Calculated properties

According to LDA (VWN), Na2MgH4 (space group I4/mmm) (remark: doubtful) has a directional harmonic mean hole mass ⟨1/mh*⟩⁻¹ of 0.896 m_e. According to HSE06 hybrid DFT, TiMnSe4 (space group P2/m) has a density of electronic states g(E) within roughly 0.2 eV on either side of the Fermi level of 0.192 states/eV per atom, a degree of spin polarisation around EF of 76.69 % and a largest single-site spin moment (m_max) of 3.617 μ_B. At the DFT (PBEsol) level, Mn5Tl2Al (space group I4/mmm) (remark: not the ground state) shows a lowest zone-center optical phonon frequency (negative if imaginary) of 62.97 1/cm. At the DFT (PBEsol) level, Mg2In2O5 (space group P63/mmc) shows an E_onset (α = 10 μm⁻¹) of 2.950 eV, a reflectance at 589 nm of 14.96 %, a n(589 nm) of 2.245, an Im(ñ) at 589 nm of 0.171, a n(193 nm) of 1.975 and an Im(ñ) at 193 nm of 0.820. At the SCAN level, La2TaNbO8 (space group C2) (+1.6% biaxial strain in the (100) plane) (remark: doubtful) shows a directional harmonic mean hole mass ⟨1/mh*⟩⁻¹ of 1.769 m_e. According to r2SCAN meta-GGA, Ti2CrSi6 (space group C222) has a heat of formation of -0.38 eV/atom. According to ωB97X, Cu4CdHgCl8 (space group Amm2) has a calculated lowest direct band-gap energy E_dir of 6.824 eV. According to r2SCAN meta-GGA, Ni4AsN7 (space group R3) (on the lattice of Pd4AsN7) has an average distance from each atom to its closest neighbor of 1.557 Å and a Ni-site bond length averaged over the 6 nearest neighbours of 2.289 Å. At the MACE-MPA-0 (machine-learned potential) level, SrHg4Ge3 (space group P4/mmm) shows a heat of formation of -0.08 eV/atom. At the DFT (PBEsol) level, TiTaNbN3 (space group P3m1) (at 3 GPa) shows an average volume per atom of 10.0 A^3/atom. At the HSE06 hybrid DFT level, Ca3Ga2O6 (space group I4/mmm) (+2% uniaxial strain along [100]) shows a reflectance at 589 nm of 9.328 %, a n(589 nm) of 1.879, an Im(ñ) at 589 nm of 0.000, a n(193 nm) of 2.175 and an Im(ñ) at 193 nm of 0.236. According to PET-OMat-S (machine-learned potential), FeSb2O6 (space group P-31m) has a stiffness matrix element C44 of 33.73 GPa, a Poisson's ratio (Hill) of 0.316, a speed of sound (longitudinal, polycrystalline) of 5.493 km s⁻¹, a transverse acoustic velocity vT in polycrystalline form of 2.851 km s⁻¹ and a Debye temperature from elastic constants of 410.2 K. According to r2SCAN meta-GGA, Ru9Pt (space group P-6m2) (at 2.5 GPa) has a volume change of -0.748 %. According to DFT (PBEsol), NiGe (space group Pm-3m) has a transverse acoustic velocity vT in polycrystalline form of 1.381 km s⁻¹ and a Debye temperature from elastic constants of 201.5 K. According to TM, cubic perovskite BaNpO3 has an average volume per atom of 16.9 A^3/atom. According to r2SCAN meta-GGA, Ga2AlN3 (space group F222) has a relative energy vs. C2221 ordering of 1.819 meV per atom. At the HSE06 hybrid DFT level, fluorite AmO2 (+2.25% biaxial strain in the (001) plane) shows a largest single-site spin moment (m_max) of 4.769 μ_B, an energy relative to the unstrained structure of -71.08 meV per atom and an average in-plane normal stress (+ tensile, − compressive) of 8.594 GPa. In the lab, LiCN (Pnma) shows a volume of 17.69 Å³/atom (diffraction). According to HSE06 hybrid DFT, LiCN (space group Pnma) has an average volume per atom of 17.8 A^3/atom. At the HSE06 hybrid DFT level, TiTaIrCo5 (space group Pmm2) shows a density of electronic states g(E) within roughly 0.2 eV on either side of the Fermi level of 0.261 states/eV per atom. At the DFT (PBEsol) level, Ba2TlNbO6 (space group I4/m) (remark: doubtful) shows a directional harmonic mean hole mass ⟨1/mh*⟩⁻¹ of 0.805 m_e. According to SevenNet-l3i5 (machine-learned potential), Ga2CS (space group I-42d) has a stiffness matrix element C44 of 65.56 GPa, a Poisson's ratio (Hill) of 0.293, a speed of sound (longitudinal, polycrystalline) of 5.636 km s⁻¹, a transverse acoustic velocity vT in polycrystalline form of 3.051 km s⁻¹ and a Debye temperature from elastic constants of 400.8 K. According to DFT (PBEsol), Cr3Ge (space group Fm-3m) (remark: doubtful) has a density of electronic states g(E) within roughly 0.2 eV on either side of the Fermi level of 0.878 states/eV per atom, a mean Fermi speed of 2.305 10⁵ m/s, a degree of spin polarisation around EF of -33.92 %, a G_Hill of 67.60 GPa, an E_VRH of 178.1 GPa and a stiffness matrix element C11 of 214.4 GPa. According to r2SCAN meta-GGA, a 2D form of Tl2O (remark: without LO-TO splitting) has a highest Γ-point phonon frequency of 412 1/cm. According to DFT-LDA, Mg2CdS2Te (space group Cmc21) has a calculated energy gap of 2.06 eV. At the AM05 level, Mo5Sn (space group Cmmm) (on the lattice of Ta5Sn) shows a density of electronic states g(E) within roughly 0.2 eV on either side of the Fermi level of 1.114 states/eV per atom. At the PET-MAD-S 1.6+D3(BJ) (machine-learned potential) level, AuGaS2 (space group I-42d) shows a lowest zone-center optical phonon frequency (negative if imaginary) of -47.83 1/cm. According to MS-B86bl, Fe3N2 (space group I4/mmm) (spins alternating (110) planes) has a net spin moment of 0.00 μ_B/atom. According to HSE06 hybrid DFT, Al5P3As2 (space group C2) has a heat of formation of -0.69 eV/atom. According to DFT (PBEsol), Fe3Si4 (space group C2/m) (spins ferromagnetic) has a heat of formation of -0.33 eV/atom. At the QSGW level, PbGe3Te4 (space group R3m) (at 1 GPa) shows an E_onset (α = 10 μm⁻¹) of 1.266 eV, a reflectance at 589 nm of 56.87 %, a n(589 nm) of 5.269, an Im(ñ) at 589 nm of 3.093, a n(193 nm) of 0.955 and an Im(ñ) at 193 nm of 2.025. At the DFT-LDA level, RuAl3 (space group P63/mmc) (+2% biaxial strain in the (11-20) plane, other dimensions held) shows a density of electronic states g(E) within roughly 0.2 eV on either side of the Fermi level of 0.263 states/eV per atom. At the r2SCAN meta-GGA level, Li3NbS2Se2 (space group Cmm2) (+1.6% biaxial strain in the (100) plane) shows an average volume per atom of 29.6 A^3/atom.